First-principles data

Q: What does MACE-MPA-0 (machine-learned potential) give for t-O$_{2}$Zr?
A: The V/N is 11.8 A^3/atom.
When it is measured, the volume is 11.16 Å³/atom (diffraction).

Task: estimate the DFT-r2SCAN result for GaInSe$_{2}$ (Imma, orthorhombic).
Answer: V/N 23.1 A^3/atom

Task: estimate the DFT-r2SCAN result for Hg2Pt2Ga (C2/c).
Answer: V/N 19.2 A^3/atom

Task: estimate the DFT-r2SCAN result for AlCo$_{6}$Sn$_{5}$ (Cmmm, orthorhombic).
Answer: V/N 14.6 A^3/atom

Task: estimate the optB86b-vdW result for TaNi2Al5 (I4/mmm) (at 6 GPa).
Answer: V/N 13.4 A^3/atom

Q: What does DFT-PBEsol give for Tl3AsSe3 (R3m) (+2.25% uniaxial strain along [1-100])?
A: The V/N is 27.9 A^3/atom.
When unstrained Tl3AsSe3 (R3m) is measured, the volume is 28.50 Å³/atom (diffraction).

Q: What does DFT-r2SCAN give for CoSiZr (Pnma, orthorhombic) (biaxially strained by +3% in the (100) plane)?
A: The V/N is 15.2 A^3/atom.

Q: What does PET-OMat-S (machine-learned potential) give for InTa3Bi5 (P6/mmm)?
A: The V/N is 29.1 A^3/atom.

Q: What does optB88-vdW give for NbP2 (C2/m) (+2% biaxial strain in the (001) plane)?
A: The V/N is 16.8 A^3/atom.

Task: estimate the r2SCAN+D3(BJ) result for InSiTe3 (C2/m).
Answer: V/N 31.6 A^3/atom

Q: What does DFT (LDA) give for CdRb$_{4}$Sn$_{2}$Zn (C2/m, monoclinic)?
A: The V/N is 36.4 A^3/atom.

Q: What does SevenNet-0 (machine-learned potential) give for Nb2Co8NiGa (P3m1)?
A: The V/N is 12.3 A^3/atom.

Task: estimate the TM result for CMo$_{2}$Zn (R$\bar{3}$m, rhombohedral).
Answer: V/N 13.1 A^3/atom

Q: What does DFT-HSE06 give for CuZn$_{7}$ (Fmmm, orthorhombic)?
A: The V/N is 14.6 A^3/atom.

Task: estimate the DFT-PBEsol result for Pb4Cu4TeSSe4 (P-1) (+2.4% biaxial strain in the (100) plane).
Answer: V/N 22.8 A^3/atom

Q: What does SevenNet-0 (machine-learned potential) give for Cs$_{3}$FH$_{2}$ (Fmmm, orthorhombic)?
A: The V/N is 32.2 A^3/atom.